DFT results

| Compound | Space group | System | Method | Calculated band gap [eV] | experiment |
|---|---|---|---|---|---|
| (10-10) hexagonal close-packed Ir surface | - | slab thickness = 9.4 Å | WC | 0.00 | bulk Ir (phase not stated): band gap 0 eV (metallic, no gap) |
| Cd2CaP2 | P-3m1 | - | HSE06 | 1.64 | band gap 1.58 eV (powder, photoluminescence) |